Computed values

GGA-PBEsol run on rhombohedral Pd3PtSr2 (R-3m), under biaxial strain of -0.8% in the (10-10) plane finished: volume = 19 Å³ per atom
HSE12s run on rhombohedral BaCu2Mg (R-3m) finished: volume = 26 Å³ per atom
PET-MAD-S 1.6 (machine-learned potential) run on hexagonal AlGaN2Ti4 (P-6m2) finished: volume = 13 Å³ per atom
HSE run on monoclinic Bi3Mn6S2Se (C2/m) finished: volume = 22 Å³ per atom
r2SCAN+D3(BJ)-ATM run on SrLaAsS (R3m) finished: volume = 29 Å³ per atom
PET-MAD-S 1.6 (machine-learned potential) run on Hg3Zn5S7Se (P3m1) finished: volume = 22 Å³ per atom
WC run on tetragonal AuCdZr2 (P4mm) finished: volume = 20 Å³ per atom
MACE-MPA-0 (machine-learned potential) run on cubic Ba2LaO6Pd (Fm-3m) finished: volume = 16 Å³ per atom
WC run on orthorhombic AuCuS (Cmcm) finished: volume = 18 Å³ per atom
HSE run on AlInF4 (C2/c) (remark: doubtful) finished: volume = 14 Å³ per atom
GGA-PBEsol run on orthorhombic Al3CuPtRu (Pmm2) finished: volume = 16 Å³ per atom
HSE run on orthorhombic AuCsTe2Zn (Cmme) finished: volume = 36 Å³ per atom
PET-OMAD-S (machine-learned potential) run on body-centered cubic lithium finished: volume = 20 Å³ per atom; vs experiment: volume 21.61 Å³/atom (293 K, diffraction)
BEEF-vdW run on Ta2W2Se6TeS (Cm) finished: volume = 23 Å³ per atom
r²SCAN run on B19′ NiTi, +1% [100] uniaxial strain finished: volume = 14 Å³ per atom; vs experiment: unstrained NiTi (P21/m): volume 13.73 Å³/atom (diffraction)
HSE run on tetragonal La2Mn2O3Te2 (I4/mmm), under biaxial strain of -0.8% in the (100) plane finished: volume = 20 Å³ per atom
PET-MAD-S 1.6 (machine-learned potential) run on monoclinic F2K3N4Rb (Cm) finished: volume = 19 Å³ per atom
r²SCAN run on orthorhombic Al3InP2Sb2 (Cmm2) finished: volume = 26 Å³ per atom
r2SCAN+SOC run on orthorhombic Mo2V3 (Fmmm) finished: volume = 14 Å³ per atom
GGA-PBEsol run on triclinic Al2Au2SSe3 (P1) finished: volume = 21 Å³ per atom
PET-MAD-S 1.6 (machine-learned potential) run on tetragonal BiGa2Sb (I-42d) finished: volume = 31 Å³ per atom
PET-OMat-S (machine-learned potential) run on orthorhombic MgSc2 (Cmcm) finished: volume = 24 Å³ per atom
r²SCAN run on tetragonal potassium sulfate (K2SO4) (I4/mmm) finished: volume = 13 Å³ per atom; vs experiment: K2SO4 (Pnma): volume 15.36 Å³/atom (200 K, diffraction)
MACE-MPA-0 (machine-learned potential) run on Ruddlesden–Popper O7Sr3Ti2 (I4/mmm), under biaxial strain of +0.8% in the (001) plane finished: volume = 13 Å³ per atom; vs experiment: unstrained O7Sr3Ti2 (I4/mmm): volume 12.92 Å³/atom (diffraction)